Cu in Fm-3m, +1% uniaxial strain along [110]
functional: r²SCAN
mass density: 9.191 g cm⁻³
mean NN distance: 2.527 Å
d_min(Cu–first shell): 2.527 Å
distance from Cu to its farthest first-shell neighbor: 2.555 Å
average lateral strain: -0.339 %
measured: unstrained Cu (Fm-3m): density = 8960 kg/m³ (at STP)

ZnHg2SeTe2 in P3m1, no. 156
functional: Stillinger-Weber (force field)
cell volume per atom: 30.0 Å^3/atom

ZrInSn in Cmcm
functional: vdW-DF-C09
calculated bandgap energy: 0.00 eV

Bi4As2Se3 in P-3m1
functional: HSE06+D3
cell volume per atom: 27.9 Å^3/atom

Co2Pt2CuAl in P4mm, no. 99
functional: r²SCAN
D(E) averaged from about 0.2 eV below to about 0.2 eV above E_F: 0.596 states/eV per atom
near-E_F spin polarization: -47.64 %
maximum site-projected spin moment: 2.195 μ_B

ordered Ba0.5Sr0.5F in R-3m, no. 166
functional: r2SCAN-L
E_f: -3.00 eV/atom

AuSn2In in P4/mmm, no. 123
functional: PET-MAD-S 1.6 (machine-learned potential)
remark: without LO-TO splitting
highest optical phonon frequency at Γ: 128 cm⁻¹

CrS2 in Pa-3
functional: LDA
calculated bandgap energy: 0.00 eV

HfZr4S3Se7 in P3m1
functional: HSE06+D3(BJ)
calculated bandgap energy: 1.01 eV

NbSn2 in I4/mcm, no. 140
functional: PET-MAD-S 1.6 (machine-learned potential)
remark: without LO-TO splitting
highest optical phonon frequency at Γ: 243 cm⁻¹

CrAu3 in Pm-3m
functional: rVV10
c12: 113.5 GPa
c44: 30.12 GPa
maximum site-projected spin moment: 3.938 μ_B
ν_H: 0.413
longitudinal wave speed c_L in a polycrystal: 3.212 km/s
polycrystalline transverse sound velocity: 1.236 km/s

LaYGa2Si2 in P-3m1, no. 164
functional: GGA-PBEsol
remark: without LO-TO splitting
highest optical phonon frequency at Γ: 368 cm⁻¹

CsNaS in R-3m, no. 166
functional: GGA-PBEsol
calculated minimum direct energy gap: 2.280 eV

MgZr3 in P6_3/mmc, no. 194
functional: GGA-PBEsol
remark: doubtful
300 K lattice-scattering resistivity in the basal plane: 118.1 uOhm cm
c-axis electron-phonon resistivity at 300 K: 100.7 uOhm cm
dimensionless electron–phonon coupling λ_el-ph: 0.891
electron mean free path at 300 K: 1.476 nm

TiIr in Cmmm, no. 65
functional: GAM
E_f: -0.72 eV/atom

CuAlSnTe4 in I-4, no. 82
functional: HSE06
softest optical mode frequency at q = 0 (negative if unstable): 53.47 cm⁻¹

ordered Hg0.5Zn0.5Se0.5S0.5 in Cc, no. 9, +2.4% uniaxial strain along [010], other dimensions held
functional: r²SCAN
remark: without LO-TO splitting
highest optical phonon frequency at Γ: 293 cm⁻¹

SrCaAu2Al2 in P-3m1, on the lattice of SrCaAu2Ga2
functional: GGA-PBEsol
bulk resistivity × MFP, c direction: 20.52 10⁻¹⁶ Ω m²

orthorhombic GeSe, -0.5% uniaxial strain along [010]
functional: LDA
remark: without LO-TO splitting
highest optical phonon frequency at Γ: 219 cm⁻¹
measured: unstrained GeSe (gamma, hexagonal layered, P63mc): highest zone-centre phonon = 269 cm⁻¹ (Raman spectroscopy)

Y4NS3 in Cmmm
functional: HSE06
compression modulus: 107 GPa

YAuO2 in R-3m
functional: r²SCAN
E_f: -2.50 eV/atom

Cs2MgI4 in I4/mmm, no. 139
functional: GW (G0W0 from HSE06)
calculated bandgap energy: 4.88 eV

Cu2CdSiS2Te2 in C2, no. 5, -1% uniaxial strain along [001]
functional: LDA
calculated bandgap energy: 0.65 eV

omega-Nb, +3% uniaxial strain along [1-100]
functional: WC
cell volume per atom: 18.1 Å^3/atom
measured: unstrained Nb (Im-3m): volume = 18.07 Å³/atom (diffraction)

ScTi3N4 in Pm-3m, no. 221, on the lattice of ScHf3N4
functional: r²SCAN
D(E) averaged from about 0.2 eV below to about 0.2 eV above E_F: 0.503 states/eV per atom

wurtz-stannite MgCu2SiS4, -1.2% biaxial strain in the (010) plane
functional: r²SCAN
length of lattice vector a: 7.453 Å
lattice constant b: 6.481 Å
lattice constant c: 6.096 Å
mass density: 3.470 g cm⁻³
mean NN distance: 2.207 Å
d_min(S–first shell): 2.134 Å
measured: MgCu2SiS4 (Pmn21): a = 7.563, b = 6.448, c = 6.179 Å (single crystal, single-crystal X-ray diffraction, on the paper's own axes); unstrained MgCu2SiS4 (orthorhombic, Pmn21): density = 3.392 g/cm³ (from X-ray cell)

ordered InSbTe1.5Se1.5 in Pm, no. 6
functional: HSE06+D3(BJ)
hole effective mass m_h* harmonically averaged over directions: 0.322 m₀
E_mix (ref. InSbTe3 and InSbSe3, both R3m): 19.17 meV atom⁻¹

PdPtAs4 in P21/c
functional: MS2
remark: doubtful
D(E) averaged from about 0.4 eV below to about 0.4 eV above E_F: 0.122 states/eV per atom

Mg4SnS3Se2 in Imm2, no. 44
functional: LDA
hole effective mass m_h* harmonically averaged over directions: 0.244 m₀

Zr4Se3S5 in Cm
functional: HSE06+D3(BJ)
E_f: -1.74 eV/atom

ZrAlSe in P4/nmm
functional: optPBE-vdW
D(E) averaged from about 0.2 eV below to about 0.2 eV above E_F: 0.535 states/eV per atom

V2Sn in I4/mmm, no. 139, +2% biaxial strain in the (100) plane, other dimensions held
functional: r²SCAN
D(E) averaged from about 0.2 eV below to about 0.2 eV above E_F: 0.640 states/eV per atom
average electron speed at the Fermi level: 3.345 10⁵ m/s
elastic strain energy: 13.05 meV atom⁻¹
mean in-plane stress (negative in compression): 6.359 GPa